Computed values

Crystal	Symmetry	Case	Functional	Remark	Result	expt.
sulvanite-type Cu3NbTe4	-	-	an optimally tuned hybrid with spin-orbit coupling	-	calculated Eg 1.58 eV	-
ZnGa2GeN4	I-42m	-	HSE06 hybrid DFT	-	total magnetic moment per atom 0.00 Bohr magnetons per atom	-
MnRhGe4	I4/mcm	(102) surface	r2SCAN meta-GGA	-	specific surface energy 0.79 J/m²	-
Ga2AsSe	P4/mmm	-	r2SCAN meta-GGA	-	V/N 19.5 A^3/atom	-
Hf4C3O	Cmmm	-	r2SCAN meta-GGA	-	formation enthalpy -1.54 eV/atom	-
Co-In compound CoIn	P6/mmm	-	r2SCAN meta-GGA	-	total magnetic moment per atom 0.80 Bohr magnetons per atom	-
Tl3SbBr6	P2_1/c	-	HSE06+D3	-	calculated Eg 2.35 eV	-
SrGaSn	P63/mmc	(10-13) surface	r²SCAN+rVV10	-	specific surface energy 0.79 J/m²	-
indium molybdenum oxide (In3MoO7)	P2_1	-	r²SCAN+U	the magnetic order is undecided	total magnetic moment per atom 0.09 Bohr magnetons per atom	-
MgAl2O4 spinel	-	-	r2SCAN meta-GGA	-	ε(0) 7.9	static permittivity = 8.4 (spinel, single crystal, 100 Hz to 100 kHz)
lithium magnesium silicide (Li2MgSi)	P-43m	(110) surface plane	r2SCAN meta-GGA	-	specific surface energy 1.13 J/m²	-
Mg3BiSb	P3m1	(10-12) surface	r2SCAN meta-GGA	-	specific surface energy 0.41 J/m²	-
lanthanum vanadium nitride (LaVN3)	P2_1/c	-	r2SCAN meta-GGA	-	crystallographic density Dx 5.07 g cm⁻³; formation energy ΔEcp relative to the most competing phases 108 meV/atom; cohesive energy Ec 5.79 eV/atom	-
Mg3CdS4	Pmn21	-	HSE06 hybrid DFT	-	calculated Eg 3.85 eV	-
Na2MnSiO4	Pc	-	HSE06 hybrid DFT	-	calculated min. direct gap 4.00 eV	-
chalcopyrite CuGaS2	I-42d	-	Boltzmann equation in r²SCAN	-	coherence fraction κC/(κP + κC) at 300 K from r2SCAN BTE calculations 1.52 %; max-to-min anisotropy ratio of the phonon thermal conductivity at 300 K from r²SCAN BTE calculations 1.14; smallest principal value of the lattice thermal conductivity tensor at 300 K calculated with the r²SCAN functional 10.6 W/(m K); ⟨Γ/ω⟩ (phonon BTE, r2SCAN, 300 K) 2.77 %; average κL at 300 K (BTE, r2SCAN) 11.07 W/(m K)	thermal conductivity = 9.3 W/(m K) (295 K)